Simulation summary

Task: estimate the Stillinger-Weber (force field) result for wurtzite CdS in P63mc (-1.6% biaxial strain in the (0001) plane).
Answer: wavenumber of the lowest-lying optical phonon at the Brillouin zone centre (negative if imaginary) 97.06 1/cm

Task: estimate the MACE-MPA-0 (machine-learned potential) result for HfO5W in Pmn21, #31 (ε_biax = +2% in the (100) plane).
Answer: total energy per atom referenced to zero strain 11.54 meV/atom and direction-averaged in-plane stress σ_ip (positive for tension) 5.897 GPa

Q: What does DFT (PBE) give for a two-dimensional (2D) nanosheet of Ge2S3Se5Sn2 (biaxial in-plane strain ε = -1.2%)?
A: The effective mass of electrons is 0.38 m_0.

Q: What does MACE-MPA-0 (machine-learned potential) give for LuVAg in Fmm2 (remark: doubtful: it relaxed to a cell whose proportions differ from the given one's by over 8%)?
A: The volume is 20.0 A^3/atom.

Q: What does DFT (PBEsol) give for AgCuSn in I4mm, #107?
A: The heat of formation is 0.07 eV atom⁻¹.

Q: What does r2SCAN meta-GGA give for O6SnSr2Zr in P4/mmm, #123 (remark: doubtful: it includes the strain energy of another functional's geometry)?
A: The heat of formation is -3.07 eV atom⁻¹.

Task: estimate the DFT (PBE) result for AlGaIn2P4 in P-4m2, #115.
Answer: stiffness matrix element C13 51.36 GPa, stiffness matrix element C33 103.7 GPa, stiffness matrix element C44 49.72 GPa, ν (Hill average) 0.264, empirically estimated Vickers hardness 5.838 GPa and polycrystalline longitudinal elastic wave velocity v_l 5.500 km s⁻¹

Measurements on unstrained Ag3AsS3 (C2/c) find a volume of 21.53 Å³/atom (diffraction).
Task: estimate the SevenNet-0 (machine-learned potential) result for Ag3AsS3 in C2/c, #15 (-1% axial strain in the [001] direction).
Answer: volume 22.7 A^3/atom